Calculated properties

Task: estimate the DFT (LDA) result for GeHfCSn in P3m1 (remark: doubtful: it includes the strain energy of another functional's geometry).
Answer: E_f 0.44 eV atom⁻¹

Q: What does rSCAN give for LaTiO2Te in P4/mmm (remark: doubtful: it includes the strain energy of another functional's geometry)?
A: The E_f is -2.01 eV atom⁻¹.

Q: What does SevenNet-l3i5 (machine-learned potential) give for Sn₂SSe in Amm2 (remark: doubtful: it includes the strain energy of another functional's geometry)?
A: The E_f is -0.41 eV atom⁻¹.

Task: estimate the optB88-vdW result for Mn2Ni4AuSi in R-3m (remark: doubtful: it includes the strain energy of another functional's geometry).
Answer: E_f -0.16 eV atom⁻¹

Q: What does DFT (PBEsol) give for the Ti-Ta-Co compound TiTaCo₂ in Pmm2 (remark: doubtful: it includes the strain energy of another functional's geometry)?
A: The E_f is -0.28 eV atom⁻¹.

Task: estimate the DFT (PBE) result for antifluorite Mg₂Si.
Answer: E_f -0.16 eV atom⁻¹
In the lab, it shows a formation enthalpy of -67 kJ/mol.

Q: What does MACE-MPA-0 (machine-learned potential) give for TaW3 in Pm-3n?
A: The E_f is 0.11 eV atom⁻¹.

Q: What does DFT (PBE) give for HfTi₂Mo₃N₆ (hafnium titanium molybdenum nitride) in P3m1 (remark: doubtful: it includes the strain energy of another functional's geometry)?
A: The E_f is -0.93 eV atom⁻¹.